First-principles data

[DFT (PBE)] ScBiAl2O6 (space group R3), +2% biaxial strain in the (0001) plane: strain normal to the (0001) plane = -1.128 %
[SevenNet-0 (machine-learned potential)] MoSSe, nanosheet, +2% equibiaxial in-plane strain: lowest optical phonon at the zone centre (negative if imaginary) = 149.2 cm⁻¹
[PET-OMAD-S+D3(BJ) (machine-learned potential)] Ga2InSb3 (space group P3m1) (remark: without LO-TO splitting): highest zone-center phonon frequency = 217 cm-1
[DFT (PBE)] Zn3AsBi (space group Cmme): density of states within about 0.2 eV of the Fermi level = 0.251 states/eV per atom
[r2SCAN meta-GGA] CdBr2, nanosheet (remark: doubtful): hole mass (harmonic mean over directions) = 1.523 m_e
[DFT (PBE)] ZrSi2N4 (space group I-42d): density = 4.498 g/cm³, mean distance to the nearest neighbour = 1.803 Å, lattice constant a = 7.154 Å, lattice constant c = 5.870 Å, mean distance from the Zr site to its 4 nearest neighbours = 2.131 Å
[SevenNet-0 (machine-learned potential)] wurtzite InN (space group P63mc) (remark: without LO-TO splitting): highest zone-center phonon frequency = 532 cm-1; vs measured: InN (F-43m): highest zone-centre phonon = 457 cm⁻¹ (film, Raman scattering)
[SevenNet-l3i5 (machine-learned potential)] ordered Hf0.25Zr0.75O2 (space group P-42m): volume = 12 Å³/atom
[SCAN] AlN (space group P63/mmc), NiAs-type input structure: volume = 8 Å³/atom; vs measured: AlN (P63mc): volume = 10.43 Å³/atom (diffraction)
[r2SCAN meta-GGA] Zn2SiGeP4 (space group Pc), (010) plane strained biaxially by +1.2%: longest distance from Ge to its first shell of neighbours = 2.365 Å, strain normal to the (010) plane = -0.609 %
[PET-OMAD-S (machine-learned potential)] Ta2O5 (space group Cmmm) (remark: without LO-TO splitting): highest zone-center phonon frequency = 829 cm-1
[PET-OMat-S (machine-learned potential)] FeCrO3 (space group R3c): volume = 10 Å³/atom
[rev-vdW-DF2] CdGePSb (space group R3m) (remark: without LO-TO splitting): highest zone-center phonon frequency = 277 cm-1
[SCAN] AlFe2B2 (space group Cmmm) (remark: doubtful: it includes the strain energy of another functional's geometry): formation energy = -0.4 eV/atom
[DFT (PBE)] wurtzite BN, (0001) plane strained biaxially by +3%: lowest optical phonon at the zone centre (negative if imaginary) = 467.5 cm⁻¹, mean electronic relative permittivity = 4.675; vs measured: unstrained BN (F-43m): electronic permittivity = 4.46
[Stillinger-Weber (force field)] ordered ZnS0.8Te0.2 (space group I-4m2): bulk modulus = 88 GPa